Calculated properties

GaBiH6 (#225) by DFT-PBEsol -> mean atomic volume 13.9 Å^3/atom
SiO2 (Fd-3m), +1.2% uniaxial strain along [001] by DFT-PBEsol -> mean atomic volume 17.2 Å^3/atom [measured: unstrained SiO2 (Fd-3m): volume 15.04 Å³/atom (diffraction)]
CsCl-type InPd, pressurized to 6 GPa by DFT-PBEsol -> mean atomic volume 16.5 Å^3/atom
AlMn2Nb (#225) by SevenNet-l3i5 (machine-learned potential) -> mean atomic volume 13.6 Å^3/atom